First-principles data

Formula; Symmetry; Case; Theory; Remark; Result; expt.
cubic indium nitride; -; -; PET-MAD-S 1.6 (machine-learned potential); -; average volume per atom 15.6 Å³/atom; InN (P63mc): volume 15.39 Å³/atom (diffraction)
RhPt2Ni; P3m1, #156; at the lattice parameters of CoPt2Ni; DFT (LDA); -; magnetization M 0.39 μB per atom; -
molybdenum; -; -; DFT-PBE; -; average volume per atom 15.8 Å³/atom; volume 15.58 Å³/atom (diffraction)
BaSrNb2O6; P4/mmm, #123; -; DFT-PBE; -; θD from the mean sound velocity 509.4 K; -
ScBi2FeO6; R3; -; DFT-PBE; -; formation energy per atom -1.77 eV per atom; -
La8Te; P-62m, #189; +4.5% equibiaxial strain in (11-20); r2SCAN+D4; -; near-Fermi-level density of states (DOS, window half-width ≈ 0.2 eV) 1.356 states/eV per atom; -
RuCoNiSi6; I4mm, #107; -; SCAN; -; near-Fermi-level density of states (DOS, window half-width ≈ 0.2 eV) 0.302 states/eV per atom; -
GdCdZn10; Imma; -; PBE+U; -; formation energy per atom -0.15 eV per atom; -
CdZn2O3; P63mc, #186; uniaxial [0001] strain of +2.4%, laterally clamped; DFT (r2SCAN); -; lowest Γ-point phonon frequency excluding acoustic modes (imaginary reported as negative) 31.92 cm-1; -
rock-salt LiCl; Fm-3m; +0.8% uniaxial strain along [001]; GW (G0W0@PBE); -; theoretical Eg^dir 9.033 eV; unstrained LiCl (Fm-3m): band gap 9.5 eV (approximate, exciton absorption not clearly separated, optical absorption)
rocksalt rubidium iodide; -; under 1.5 GPa; DFT (r2SCAN); -; "lattice parameter a 7.151 angstrom; theoretical density 3.857 g/cm³; mean nearest-neighbour distance 3.576 angstrom; shortest center-to-vertex distance in the Rb coordination polyhedron 3.576 angstrom; longest Rb bond length in the first coordination shell 3.576 angstrom; change in cell volume -9.904 %"; "RbI (NaCl type, Fm-3m) at ambient pressure: density 3.55 g/cm³; RbI (rock-salt, Fm-3m) at ambient pressure: a = 7.329 Å"
KCaCO3F; P-6m2, #187; -1.2% equibiaxial strain in (0001); HSE06@PBE; -; theoretical Eg^dir 6.256 eV; -
YSc2InN4; Pmm2, #25; -; DFT-PBEsol; -; longest Y bond length in the first coordination shell 2.383 angstrom; -
Cd3F2Br4; I4/mmm, #139; -; PET-MAD-S 1.6 (machine-learned potential); -; average volume per atom 30.1 Å³/atom; -
Fe2Ni; I4/mmm, #139; +1.6% equibiaxial strain in (001); DFT-PBE; -; "lattice parameter a 2.529 angstrom; c-axis length 10.92 angstrom; theoretical density 8.101 g/cm³; mean nearest-neighbour distance 2.520 angstrom; shortest center-to-vertex distance in the Fe coordination polyhedron 2.520 angstrom; longest Fe bond length in the first coordination shell 2.616 angstrom"; -
sodium chloride; -; -; PBE+D3; -; "mean high-frequency relative permittivity 2.503; orientationally averaged refractive index in the long-wavelength limit 1.582; linear birefringence (e-ray index minus o-ray index) 0.000"; electronic permittivity 2.25 (cubic), refractive index 1.544 (halite, cubic, at 589 nm)
Sc4AgPb; P-6m2, #187; -; SevenNet-0 (machine-learned potential); -; formation energy per atom -0.31 eV per atom; -
BaPd2As2; P4/mmm; -; DFT (r2SCAN); -; formation energy per atom -0.86 eV per atom; -
CuCo2; C2/m; -; EAM (force field); -; bulk modulus 156 GPa; -
rock-salt TiN; Fm-3m; -; DFT-PBEsol; -; "near-Fermi-level density of states (DOS, window half-width ≈ 0.2 eV) 0.403 states/eV per atom; ⟨vF⟩ 7.322 10⁵ m/s"; -
RbH8InN4; P4/n; +1.5% biaxial strain in the (001) plane, other dimensions held; DFT-PBEsol; -; electron band mass 0.42 m₀; -
Nb2Te3Se; -; nanosheet, at the lattice parameters of Hf2Te3Se; HSEsol; doubtful: this k-mesh is coarse for a metal; electron work function 5.17 eV; -
CaMnBi2; I-4m2, #119; [100] axis strained uniaxially by +3%; DFT-PBEsol; -; "largest local spin magnetic moment μ_spin 3.641 μB; E(ε) − E(0) 4.535 meV per atom; uniaxial normal stress (compression negative) 1.966 GPa"; CaMnBi2 (P4/nmm): ordered moment 3.73 μB (for Mn, at 10 K, by neutron diffraction, on a powder)
RbKMg2F6; P4/mmm, #123; -; PBE0@PBE; -; theoretical electronic band gap 10.36 eV; -
Ga2SeS; -; nanosheet, uniaxial Δa/a0 = +2%, with a the shortest lattice vector; PW91; -; electron band mass 0.19 m₀; -
HfZr3O8; P-4m2, #115; -; HSE06@PBE; -; theoretical electronic band gap 6.17 eV; -
TiMn2NbO8; Cmmm, #65; -; PET-OMat-S (machine-learned potential); not the ground state; lowest Γ-point phonon frequency excluding acoustic modes (imaginary reported as negative) -229.8 cm-1; -
Fe2CoPd; P4/mmm, #123; -; PW91; -; magnetization M 1.96 μB per atom; -
B2 TiCo; Pm-3m, #221; -; WC; -; magnetization M 0.40 μB per atom; -
Pb3LaTa3O12; R3m, #160; [0001] axis strained uniaxially by +1%; DFT-PBEsol; -; "hole conductivity effective mass (directional harmonic mean) 0.849 m₀; E(ε) − E(0) 0.616 meV per atom; uniaxial normal stress (compression negative) 1.607 GPa"; -
Hf3ZrO8; I-42m, #121; -; DFT-PBE; -; "lattice parameter a 5.101 angstrom; c-axis length 10.50 angstrom; theoretical density 9.171 g/cm³; mean nearest-neighbour distance 2.074 angstrom; shortest center-to-vertex distance in the Zr coordination polyhedron 2.074 angstrom; longest Zr bond length in the first coordination shell 2.074 angstrom"; -
ReO3-type tungsten trioxide; -; -1% equibiaxial strain in (001); DFT-PBE; without LO-TO splitting; maximum zone-center phonon frequency (no LO-TO splitting) 602 cm-1; -